Computed values

PBE+U gives rhombohedral Ag₄FeCo₃O₈ (R3̄m) a total magnetic moment per atom of 0.31 μ_B/atom.
PBE gives tetragonal Mn₂Pd₃Ag₃ (I4mm) (+1.5% [001] uniaxial strain, lateral dimensions fixed) a total magnetic moment per atom of 1.10 μ_B/atom.
PBEsol predicts that monoclinic Nb₂TiVSe₈ (C2/m) has a total magnetic moment per atom of 0.18 μ_B/atom.
PBE predicts that NbWCo6 (P-6m2) (spins ferromagnetic) has a total magnetic moment per atom of 0.24 μ_B/atom.
PBE gives monoclinic FeCo₂NiB₂ (Cm) ((001) plane strained biaxially by -1%) (remark: doubtful) a total magnetic moment per atom of 0.74 μ_B/atom.
SCAN gives tetragonal MnAu₄ (I4/m) a total magnetic moment per atom of 0.86 μ_B/atom. Experiment gives it a saturation moment per atom of 0.83 μB (Ni4Mo type, 0 K, ordered state).
PBE predicts that rhombohedral RhCo₄Ni₂ (R3m) ((0001)-plane biaxial strain: +3%, cell clamped out of plane) has a total magnetic moment per atom of 1.28 μ_B/atom.
PBEsol gives Ni (Fm-3m) a total magnetic moment per atom of 0.58 μ_B/atom. When it is measured, the saturation moment per atom is 0.604 μB (fcc, 0 K).
PBEsol predicts that Mo9PtCoCu (P4mm) has a total magnetic moment per atom of 0.04 μ_B/atom.
PBE gives tetragonal La₂ScTiO₆ (P4/mmm) a total magnetic moment per atom of 0.04 μ_B/atom.
r²SCAN predicts that trigonal ScAu₂FeO₄ (P3̄m1) (remark: not the ground state) has a total magnetic moment per atom of 0.63 μ_B/atom.
LDA+U gives Sb2RuCoO6 (P4mm) (at 2 GPa) a total magnetic moment per atom of 0.34 μ_B/atom.
vdW-DF2 predicts that Co2SiGe (P4/mmm) (-2% uniaxial strain along [110]) has a total magnetic moment per atom of 0.29 μ_B/atom.
LDA gives VPtTe4 (P2/m) (-3% biaxial strain in the (100) plane) a total magnetic moment per atom of 0.25 μ_B/atom.
LDA predicts that MnPt2Co9 (P-3m1) has a total magnetic moment per atom of 1.28 μ_B/atom.
revPBE gives a two-dimensional (2D) nanosheet of vanadium ditelluride (VTe₂) a total magnetic moment per atom of 0.33 μ_B/atom.
PBEsol predicts that L12 Ni3Fe (Pm-3m) has a total magnetic moment per atom of 1.19 μ_B/atom. In the lab, Ni3Fe (Pm-3m) shows a saturation moment per atom of 1.2 μB (Cu3Au type, ordered, approximate).
AM05 predicts that rhombohedral NiMn (R3̄m) has a total magnetic moment per atom of 0.24 μ_B/atom.
LDA predicts that Mn3CoCu2Al6 (P4/mmm) has a total magnetic moment per atom of 0.49 μ_B/atom.
HSE06 gives monoclinic HfMo₂TiO₈ (P2/m) a total magnetic moment per atom of 0.33 μ_B/atom.
r²SCAN predicts that orthorhombic Sb₂V₂P₃Cl₃ (Pmm2) has a total magnetic moment per atom of 0.45 μ_B/atom.
PBEsol gives cubic Laves phase LuFe₂ (spin-polarized, FM) a total magnetic moment per atom of 1.02 μ_B/atom. Measurements on LuFe2 (Fd-3m) find a saturation moment per atom of 0.95 μB (lower end of the range 2.85-3.00 quoted from two earlier measurements).
SCAN predicts that tetragonal CoPtCu₂ (P4mm) has a total magnetic moment per atom of 0.51 μ_B/atom.
LDA (VWN) predicts that orthorhombic TaRuNiCo (Pmmm) has a total magnetic moment per atom of 0.16 μ_B/atom.